With DFT-HSE06, we obtain for orthorhombic Mo$_{2}$VHfN$_{2}$ [Amm2] a volume of 12.4 Å³ per atom.
With DFT-HSE06, we obtain for tetragonal Ir$_{2}$NbTiY [I$\bar{4}$m2] a volume of 19.6 Å³ per atom.
Calculations on cubic CuUBa$_{2}$S$_{6}$ [Fm$\bar{3}$m] with DFT-PBEsol yield a volume of 23.2 Å³ per atom.
With DFT-PBEsol, we obtain for triclinic Ga$_{2}$MnS$_{2}$Se$_{2}$ [P1] a volume of 22.6 Å³ per atom.
With PET-OMAD-S (machine-learned potential), we obtain for triclinic Hf$_{3}$Sc$_{2}$YC$_{5}$N [P1] a volume of 12.7 Å³ per atom.
Calculations on hexagonal W$_{3}$TaSe$_{8}$ [P$\bar{6}$m2] (uniaxial [11$\bar{2}$0] strain of -2%) with rev-vdW-DF2 yield a volume of 20.7 Å³ per atom.
Calculations on C16H11N3 [P-1] with rVV10 yield a volume of 9.5 Å³ per atom. When it is measured, the volume is 9.89 Å³/atom (293 K, diffraction).
With DFT-r2SCAN, we obtain for trigonal Eu$_{2}$H$_{3}$I [P$\bar{3}$m1] a volume of 18.3 Å³ per atom.